How well do first-principles methods describe tetragonal Ru2Ge3?

Volume: measured: 14.76 Å³/atom (diffraction) | calculated: DFT (LDA) 14.75 Å³/atom; DFT (r2SCAN) 15.26 Å³/atom; PBE0 15.02 Å³/atom; hybrid DFT (HSE06) 15.03 Å³/atom; revPBE+D3 14.94 Å³/atom; SevenNet-0 (machine-learned potential) 15.73 Å³/atom; rev-vdW-DF2 15.42 Å³/atom; BLYP 16.61 Å³/atom; r²SCAN-L 15.51 Å³/atom; DFT (PBE) 15.65 Å³/atom; r²SCAN+D3 15.06 Å³/atom; DFT (PBEsol) 15.05 Å³/atom; MACE-MPA-0 (machine-learned potential) 15.58 Å³/atom; RPBE 15.89 Å³/atom
Band gap: measured: 0.34 eV (high-temperature, thermal gap) | calculated: mBJ 0.33 eV; GW (G₀W₀@r²SCAN) 0.79 eV; PBE0 1.41 eV; DFT (LDA) 0.34 eV; PBEsol-1/2, on the r²SCAN structure 0.88 eV; PBE+D3 0.34 eV; DFT (PBEsol) 0.33 eV; BEEF-vdW 0.37 eV; DFT (PBE) 0.33 eV; optB86b-vdW 0.38 eV; r²SCAN0, on the r²SCAN structure 1.50 eV; LC-ωPBE, on the r²SCAN structure 4.71 eV; hybrid DFT (HSE06) 0.78 eV; DFT (r2SCAN) 0.46 eV
Lattice constant a: measured: 5.709 Å (tetragonal Ru2Si3 type, x-ray diffraction); 5.67 Å (diffraction) | calculated: AM05 5.703 Å; PBE+D3 5.728 Å; RPBE 5.813 Å; vdW-DF-cx 5.722 Å; DFT (PBEsol) 5.711 Å; r²SCAN0 5.683 Å; DFT (r2SCAN) 5.738 Å; hybrid DFT (HSE06) 5.706 Å; DFT (PBE) 5.779 Å; revPBE 5.803 Å; r²SCAN+D4 5.722 Å; HSE06+D3 5.646 Å; DFT (LDA) 5.671 Å; PBE0 5.705 Å
Lattice constant c: measured: 9.184 Å (diffraction) | calculated: AM05 9.204 Å; rVV10 9.467 Å; rev-vdW-DF2 9.317 Å; BEEF-vdW 9.388 Å; DFT (PBEsol) 9.228 Å; optB88-vdW 9.384 Å; MS2 9.222 Å; PBE0 9.227 Å; BLYP 9.61 Å; DFT (r2SCAN) 9.275 Å; PBE+D3 9.24 Å; hybrid DFT (HSE06) 9.23 Å; DFT (PBE) 9.352 Å; DFT (LDA) 9.172 Å